6H-perovskite Ba3SmRu2O9: calculated and measured properties

Volume: lab: 14.85 Å³/atom (diffraction); 14.79 Å³/atom (diffraction) | calculated: r²SCAN 14.98 Å³/atom